1. BiSbSTe2 (space group C2/m, no. 12): DFT (LDA) cell volume per atom 29.7 Å³/atom
2. 33R-carborundum, (11-20)-plane biaxial strain: -1%: PET-OMat-S (machine-learned potential) cell volume per atom 10.3 Å³/atom; vs experimental value: unstrained SiC (P3m1): volume = 10.33 Å³/atom (diffraction)
3. RbBaP (space group P6_3/mmc, no. 194): LAK cell volume per atom 33.4 Å³/atom
4. TiNiCuAl (space group F-43m, no. 216): r²SCAN+rVV10 cell volume per atom 12.8 Å³/atom
5. BaSr2MgAg2 (space group I4mm, no. 107): hybrid DFT (HSE06) cell volume per atom 34.6 Å³/atom
6. ordered ScTa0.5Nb0.5Ge (space group P-4m2, no. 115): DFT (r2SCAN) cell volume per atom 19.0 Å³/atom
7. AuSn2Bi (space group C2/m, no. 12): DFT (r2SCAN) cell volume per atom 26.8 Å³/atom
8. ordered LuAl0.5In0.5O3 (space group P2_1/c, no. 14): DFT (PBEsol) cell volume per atom 11.2 Å³/atom
9. Sc2CH2 (space group P-3m1): DFT (r2SCAN) cell volume per atom 10.8 Å³/atom
10. Bi2ScAlO6 (space group R3, no. 146), (0001)-plane biaxial strain: -0.75%: DFT (LDA) cell volume per atom 11.8 Å³/atom
11. Mg2Si (space group P63/mmc): DFT (r2SCAN) cell volume per atom 19.5 Å³/atom; vs experimental value: Mg2Si (Fm-3m): volume = 21.34 Å³/atom (diffraction)
12. BaZr2As2 (space group I4/mmm, no. 139): hybrid DFT (HSE06) cell volume per atom 26.6 Å³/atom
13. TiMoInC (space group P-6m2, no. 187): DFT (PBEsol) cell volume per atom 14.3 Å³/atom
14. ScNb3Zr2 (space group P-62m, no. 189): r²SCAN+SOC cell volume per atom 20.7 Å³/atom
15. TaMn4Ru (space group F-43m, no. 216), (111)-plane biaxial strain: +2%: rVV10 cell volume per atom 12.9 Å³/atom
16. MgAlAsO (space group Pca2_1, no. 29): hybrid DFT (HSE06) cell volume per atom 16.6 Å³/atom
17. WSi3C4 (space group Amm2), -1.5% biaxial strain in the (001) plane: GFN1-xTB (tight binding) cell volume per atom 11.8 Å³/atom
18. NiAs-type BaO (space group P63/mmc), -2.4% uniaxial strain along [1-100]: DFT (PBEsol) cell volume per atom 19.7 Å³/atom
19. PbNbO3 (space group Pm-3m, no. 221): DFT (LDA) cell volume per atom 13.0 Å³/atom
20. cubic zirconium oxide: DFT (r2SCAN) cell volume per atom 11.0 Å³/atom; vs experimental value: volume = 11.34 Å³/atom (diffraction)
21. Ga5N3P2 (space group R3m): HISS cell volume per atom 14.3 Å³/atom
22. anti-Ruddlesden–Popper Ca4As2O (space group I4/mmm, no. 139): DFT (PBEsol) cell volume per atom 22.2 Å³/atom
23. ordered AgBSe0.5S1.5 (space group P1, no. 1): DFT (r2SCAN) cell volume per atom 20.3 Å³/atom
24. Na2Pd3 (space group Immm): hybrid DFT (HSE06) cell volume per atom 20.6 Å³/atom
25. LaZn3 (space group P6_3/mmc, no. 194): optB88-vdW cell volume per atom 21.4 Å³/atom
26. KRb3Sr4BiAs3 (space group I4mm): hybrid DFT (HSE06) cell volume per atom 41.7 Å³/atom
27. TiSi3O8 (space group Pmmm, no. 47): DFT (r2SCAN) cell volume per atom 8.5 Å³/atom
28. NaBeAs (space group P-6m2, no. 187): ωB97X cell volume per atom 19.5 Å³/atom; vs experimental value: NaBeAs (P63/mmc): volume = 18.85 Å³/atom (diffraction)
29. Au3Ag (space group Cmmm): MACE-MPA-0 (machine-learned potential) cell volume per atom 18.0 Å³/atom
30. V2Co (space group I4/mcm, no. 140): hybrid DFT (HSE06) cell volume per atom 12.2 Å³/atom
31. TiGa2Al3 (space group P-4m2, no. 115): HISS cell volume per atom 16.6 Å³/atom
32. SrZn2InGa (space group I4mm, no. 107): PET-MAD-S 1.6 (machine-learned potential) cell volume per atom 22.0 Å³/atom